Simulation summary

When Li2CuBi (space group Cmcm) is calculated with PBEsol, the elastic Debye temperature is 214.2 K.

When LiYTe2 (space group P4/mmm) is calculated with HSE06, the calculated smallest direct gap is 0.490 eV.

We ran r2SCAN on BaScLiSSe2 (space group Cmcm) (+2% biaxial strain in the (100) plane) (remark: without LO-TO splitting) and found that its highest zone-center phonon is 431 cm⁻¹.

When Mg3Pt2Au (space group P4/mmm) is calculated with r2SCAN, the volume is 16 Å³ per atom.

We ran HSE06 on TaNb5Ir2 (space group I4/mmm) and found that its density of states within about 0.2 eV of the Fermi level is 0.684 states/eV per atom, its elastic constant C11 is 333.0 GPa, its elastic constant C12 is 201.9 GPa, its elastic constant C13 is 171.1 GPa, its elastic constant C33 is 354.3 GPa and its elastic constant C44 is 68.13 GPa.

We ran PBEsol on rhombohedral KNbO3 (space group R3m) (remark: without LO-TO splitting) and found that its highest zone-center phonon is 567 cm⁻¹. Experiment gives KNbO3 (R3m) a highest zone-centre phonon of 600 cm⁻¹ (A1(TO) frequency).

When InAl3Sb4 (space group Pmm2) (-1.6% uniaxial strain along [100]) is calculated with LDA, the calculated smallest direct gap is 0.931 eV.

When Ca3GeF2 (space group Cmcm) (on the lattice of Ca3SnF2) is calculated with r2SCAN, the lowest optical phonon at the zone centre (negative if imaginary) is 54.20 cm⁻¹.

We ran PET-OMat-S (machine-learned potential) on CaCu2Zn2B (space group P4/mmm) and found that its bulk modulus is 86 GPa.

We ran LDA on Pb2CdO2ICl (space group Cm) and found that its volume is 22 Å³ per atom.

We ran PET-OMAD-S+D3(BJ) (machine-learned potential) on HfNCl (space group Pmmn) and found that its mean lattice thermal conductivity at 300 K is 11.81 W/(m K) and its mean lattice thermal conductivity at 300 K with a single isotope of each element is 12.05 W/(m K).

When Mg2Hg2SeTe3 (space group P3m1) is calculated with MACE-MPA-0 (machine-learned potential) (remark: without LO-TO splitting), the highest zone-center phonon is 246 cm⁻¹.

When POFCl2 (space group P2_1/c) is calculated with GW (G0W0@HSE06), the calculated smallest direct gap is 9.450 eV.

We ran HSE06 on TaSi2 (space group Cmcm) and found that its lowest optical phonon at the zone centre (negative if imaginary) is 70.77 cm⁻¹.

When GeSi3 (space group I-42d) (-3% uniaxial strain along [100]) is calculated with PBEsol, the volume is 20 Å³ per atom.

We ran PBEsol on MgGaAlS2Te2 (space group P1) (remark: doubtful: two programs disagree under PBEsol) and found that its electron effective mass is 0.25 electron masses.

We ran HSE12 on BaAuGe3 (space group I4mm) and found that its calculated band gap is 0.0 eV.

When AsCrF6 (space group R-3) is calculated with PET-OMat-S (machine-learned potential), the lowest optical phonon at the zone centre (negative if imaginary) is 85.01 cm⁻¹.

When MgZn4Te2Se3 (space group Cm) is calculated with PET-OMAD-S (machine-learned potential), the lowest optical phonon at the zone centre (negative if imaginary) is 42.02 cm⁻¹.

We ran r2SCAN on La5YAu4Cd2 (space group I4mm) and found that its density is 9.099 g/cm³, its mean distance to the nearest neighbour is 3.212 Å, its lattice constant a is 5.363 Å, its lattice constant c is 22.80 Å and its mean distance from the Cd site to its 14 nearest neighbours is 3.539 Å.

When Sn3PtS6Se2 (space group P3m1) (+2.4% uniaxial strain along [11-20], other dimensions held) is calculated with r²SCAN+D3(BJ), the energy relative to the unstrained cell is 5.508 meV/atom and the uniaxial stress, positive in tension is 3.136 GPa.

We ran r2SCAN on orthorhombic InVO4 (+0.75% biaxial strain in the (100) plane) and found that its static dielectric constant is 9.

We ran HSE06 on CaNiC (space group P4_2/mmc) (on the lattice of CaNiN) and found that its magnetic moment is 0.1 μB per atom.

We ran SevenNet-0 (machine-learned potential) on Ag3BiSe4 (space group C2/m) and found that its lowest optical phonon at the zone centre (negative if imaginary) is 16.41 cm⁻¹.